Simulation summary

Crystal	Symmetry	Case	expt.	Method	Remark	Computed lowest direct bandgap [eV]
calcite-type cadmium carbonate	-	-	-	GLLB-SC	-	5.986
rock-salt LiCl	Fm-3m	-	band gap 9.4 eV (rock salt, mostly low-temperature values)	GGA-PBE	-	6.171
rhombohedral Al4C3	R-3m	at 16 GPa	-	GW (G0W0@PBE)	-	2.855
RbBiS2	R-3m	on the lattice of KBiS2	-	HSE06@PBE	-	2.351
fluorite-type mercury(II) fluoride	-	-	-	r2SCAN meta-GGA	-	1.676
Si$_{2}$N$_{2}$O (disilicon dinitride oxide)	Cmc2$_{1}$	at 6 gigapascals	-	PBE0	-	7.770
TiNiGe half-Heusler	-	at 6 gigapascals	-	PBE0	doubtful: the run may have ended in a false, metastable or unconverged electronic or spin state	2.529
T2-MgAl$_{2}$C$_{2}$	-	at 4 gigapascals	-	HSE06@PBE	-	3.882
layered alpha-lithium aluminum oxide	-	under +3.38% shear between [0001] and [1$\bar{1}$00]	-	HSE06@PBE	-	8.326
TiO$_{2}$ (titania)	Pnma	-	TiO2 (anatase, I41/amd): smallest direct gap 3.5 eV	LAK	-	3.924
hexagonal lanthanum oxysulfide	P$\bar{3}$m1	biaxially strained by +1.5% in the (0001) plane	-	PW91	-	3.375
delafossite cuprous aluminate	R$\bar{3}$m	-	-	PBE+U	-	3.292
BeTe (beryllium telluride)	F$\bar{4}$3m	at 2 gigapascals	BeTe (F-43m) at ambient pressure: smallest direct gap 4.1 eV (298 K)	GW (G0W0@LDA)	-	4.632
cubic potassium bismuthide	Fm$\bar{3}$m	at 1 gigapascals	-	HSE06@PBE	-	0.973
AlBN$_{2}$	P$\bar{4}$m2	biaxially strained by +4.5% in the (001) plane	-	HSE06@PBE	-	4.044
tetragonal magnesium fluoride	-	-	band gap 12.4 eV (reflectance)	GW (G0W0@LDA)	-	11.69